Simulation summary

Within r²SCAN, Ag2CdSiTe4 [I-4, no. 82] is found to have a clamped-ion dielectric permittivity ε(∞) of 9.08. Within r²SCAN, Ca4GeN4 [P-1] is found to have a formation energy of -1.0 eV/atom. Within r²SCAN, CaAlTaO5 [C2/c] is found to have a formation energy of -3.3 eV/atom. PmMg [Pm-3m, no. 221] was studied in r²SCAN, where its elastic shear modulus equals 23 GPa and its Young's modulus equals 58 GPa. Within r²SCAN, a (10-11) slab of ScCu3Al2 [P-3m1, no. 164] is found to have a surface energy γ of 1.5 J m⁻². Within HSE06, InAlSb2 [I-42d, no. 122] is found to have a calculated E_gap of 1.3 eV. Within r²SCAN, Rh2VSn [I4/mmm] is found to have a maximum local moment m_max of 1.80 μ_B, a magnetization of 0.00 T, a magnitude of the spin polarization at the Fermi level of 0.00 % and an energy advantage of parallel spin alignment over the best alternative arrangement of -7 meV per magnetic atom. Sc4Sb3Te [Cmmm, no. 65] was studied in r²SCAN, where its elastic shear modulus equals 43 GPa and its Young's modulus equals 107 GPa. GaAl2P3 [Imm2] (temperature: 300) was studied in r²SCAN, where its c-axis lattice thermal conductivity at room temperature from the Boltzmann transport equation with r2SCAN equals 42.23 W/m-K and its κL(isotopically pure)/κL(natural) − 1 (r2SCAN, 300 K) equals 2.6 %. Within PBEsol, Pt2RhGe [Fmmm, no. 69] is found to have a ρ(300 K) of 53 μΩ·cm. SnNb2O6 [C2/c, no. 15] was studied in r2SCAN+rVV10, where its calculated E_gap equals 1.9 eV. Experiment gives it an optical gap of 2.33 eV (roughly, with about 2.45 eV in most powders from a flux, at an unstated temperature, by diffuse reflectance). YAlCO [P63mc, no. 186] was studied in HSE06, on the structure from r2SCAN+rVV10, where its HSE06 electronic dielectric constant equals 6.31. PbTe2 [I4/mcm] was studied in r2SCAN+rVV10, where its magnetic moment equals 0.0 μB per atom. Al2Si4O10(O2) [P-1, no. 2] was studied in r2SCAN+rVV10, where its elastic shear modulus equals 40 GPa and its Young's modulus equals 98 GPa. Within r²SCAN, a (111) slab of ThAl4Si2 [Cmmm, no. 65] is found to have a surface energy γ of 1.0 J m⁻². A (011) slab of SrAl2S4 [Fddd, no. 70] was studied in r²SCAN, where its surface energy γ equals 0.5 J m⁻². Zr3NiO [Cmcm, no. 63] was studied in Meep, on r2SCAN, where its ER of the wire-grid polarizer (WGP) at 193 nm equals 15.2 dB and its 193 nm transmittance as a wire-grid polarizer equals 28 %. Ni2GaS3 [Cc, no. 9] (wavelength: 633, thickness: 10) was studied in PBEsol, where its minimum plasma energy over polarizations equals 2.56 eV, its principal plasma energy ratio ħω_p,mid/ħω_p,max equals 0.98 and its imaginary part of the interband dielectric function averaged over 800–2500 nm equals 23.7. Ca4Bi2O9 [P-3c1] was studied in r2SCAN with the gap of HSE06, with independent particles, where its imaginary refractive index k of the film at 633 nm equals 0.00 and its thin-film refractive index (n) at λ = 633 nm equals 2.06. Within r2SCAN+rVV10, monoclinic GeAs [C2/m, no. 12] is found to have a V/N of 24 Å³ per atom. Nb6GaC4 [Cmcm, no. 63] was studied in r²SCAN, where its imaginary part of the interband dielectric function averaged over 800–2500 nm equals 46.4, its average 700–1350 nm optical absorption per particle volume for a small spherical nanoparticle in water equals 4.7 μm² per μm³ and its average 400–700 nm optical absorption per particle volume for a small spherical nanoparticle in water equals 12.6 μm² per μm³. Within r2SCANh, rutile GeO2 is found to have a calculated smallest direct band-gap energy Eg,dir of 3.66 eV, a calculated band gap with SOC of 3.67 eV, a density of 6.30 g/cm^3 and a ΔE vs. competing phases of -498 meV atom⁻¹. Experiment gives it a band gap of 4.6 eV (rutile, single crystal, spectroscopic ellipsometry), a band gap of 4.68 eV (rutile, 10 K, optical absorption) and a density of 6.239 g/cm³ (tetragonal, 298 K). Within DD-r2SCANH with spin-orbit coupling, Mg2OsH6 [Fm-3m, no. 225] is found to have a calculated E_gap of 5.3 eV. SnSb2O5 [Pnma, no. 62] was studied in r2SCAN+rVV10, where its V/N equals 15 Å³ per atom.